ordered Hg0.4Zn0.6Se0.2Te0.8 [Imm2], +3% (001) biaxial strain
functional: DFT-LDA
average of the two in-plane principal stresses (tension taken as positive): 1.571 GPa

Hg3SSeTe [Imm2]
functional: PET-OMat-S (machine-learned potential)
G_H: 14.19 GPa
VRH-averaged elastic modulus E: 38.10 GPa
Poisson's ratio (Hill): 0.343
longitudinal wave speed c_L in a polycrystal: 2.831 km s⁻¹
polycrystalline shear wave velocity: 1.385 km s⁻¹
Debye characteristic temperature from elastic data: 146.7 K

Zr2NbN3 [Immm], +1.2% (001) biaxial strain
functional: GGA-PBE
density of electronic states g(E) within roughly 0.2 eV on either side of the Fermi level: 0.370 states/eV per atom
energy relative to the unstrained structure: 4.788 meV/atom
average of the two in-plane principal stresses (tension taken as positive): 5.527 GPa

Gd6Os7Al16 [Fm-3m]
functional: PBE+U
maximum local spin moment: 6.950 μ_B

CoCuAl2 [P3m1]
functional: EAM (force field)
remark: doubtful: it relaxed to a cell whose proportions differ from the given one's by over 8%
bulk elastic modulus: 89 GPa

WTaS4, sheet
functional: GGA-PBE
density of electronic states g(E) within roughly 0.2 eV on either side of the Fermi level: 0.409 states/eV per atom

CdI2-type cobaltous bromide, magnetic ordering: ferromagnetic
functional: r²SCAN
net spin moment: 1.0 μB/atom

AgCuTa2S6 [Cmmm]
functional: GGA-PBEsol
volume per atom: 19 Å^3/atom

ordered HgSe0.4Te0.6 [R3m]
functional: GGA-PBE
volume per atom: 34 Å^3/atom

Hf4ZrNbN6 [P3m1], +1.5% biaxial strain in the (0001) plane
functional: r²SCAN
density of electronic states g(E) within roughly 0.4 eV on either side of the Fermi level: 0.311 states/eV per atom
energy relative to the unstrained structure: 7.116 meV/atom
average of the two in-plane principal stresses (tension taken as positive): 6.587 GPa

NaZn2Ge2 [I4/mmm], +2% [001] uniaxial strain
functional: r²SCAN
lowest zone-centre optic mode frequency (negative when imaginary): 59.72 cm-1

WSSe [P-3m1]
functional: WC
calculated bandgap: 0.7 eV
measured: WSSe (P3m1): optical gap = 1.9 eV (film, 1 layer, 0 K, photoluminescence)

NiCuHg2 [P4/mmm]
functional: GGA-PBE
density of electronic states g(E) within roughly 0.2 eV on either side of the Fermi level: 0.523 states/eV per atom
mean carrier speed at the Fermi energy: 6.275 10⁵ m/s

ordered Ta0.5Nb0.5O2 [P-421m]
functional: GGA-PBEsol
density of electronic states g(E) within roughly 0.4 eV on either side of the Fermi level: 0.458 states/eV per atom

Co5Pd3Si2Ge2 [Pmm2]
functional: PET-OMat-S (machine-learned potential)
volume per atom: 13 Å^3/atom

Janus SnSSe
functional: r2SCAN+rVV10
calculated bandgap: 1.0 eV
measured: SnSSe (alloy, P-3m1): band gap = 1.59 eV (nanostructure, diffuse reflectance)

HfMo2N3 [P-6m2], -2.4% (0001) biaxial strain
functional: r²SCAN
strain along the (0001) plane normal: 1.368 %

TiMoAl6 [C2/m]
functional: optB88-vdW
volume per atom: 16 Å^3/atom

phenacite-type trigermanium tetranitride, +1% (0001) biaxial strain
functional: SevenNet-0 (machine-learned potential)
energy relative to the unstrained structure: 2.653 meV/atom
average of the two in-plane principal stresses (tension taken as positive): 3.301 GPa

MgCdAs2O7 [C2], on the lattice of MgZnAs2O7
functional: GGA-PBEsol
harmonic average of the effective mass of holes over crystal directions: 2.304 m_0

TiAl3O6 [R3], +0.75% (0001) biaxial strain
functional: GGA-PBEsol
net spin moment: 0.1 μB/atom

normal spinel dimagnesium titanate
functional: GGA-PBE
remark: doubtful
harmonic average of the effective mass of holes over crystal directions: 1.777 m_0

SrTiO3 (strontium titanium trioxide) [Amm2]
functional: GW (G₀W₀@PBE)
calculated lowest direct bandgap: 4.114 eV
measured: SrTiO3 (cubic perovskite): smallest direct gap = 3.75 eV (298 K, Gamma-Gamma)

NaSb2NbO6 [P4mm], at 4 GPa
functional: GW (G₀W₀@PBE)
calculated lowest direct bandgap: 1.862 eV